First-principles data

crystal  space group  system  method  calculated bandgap [eV]  expt.
orthorhombic Cu2BaSe2  -  +2.4% isotropic strain within the (001) plane  r²SCAN  1.0  Cu2BaSe2 (Pnma): optical gap = 1.8 eV (roughly, at room temperature, by optical transmission and diffuse reflectance, on a polycrystal)
Ge2Al2S5  P-3m1, No. 164  using the Ge2Ga2S5 cell parameters  rev-vdW-DF2  0.0  -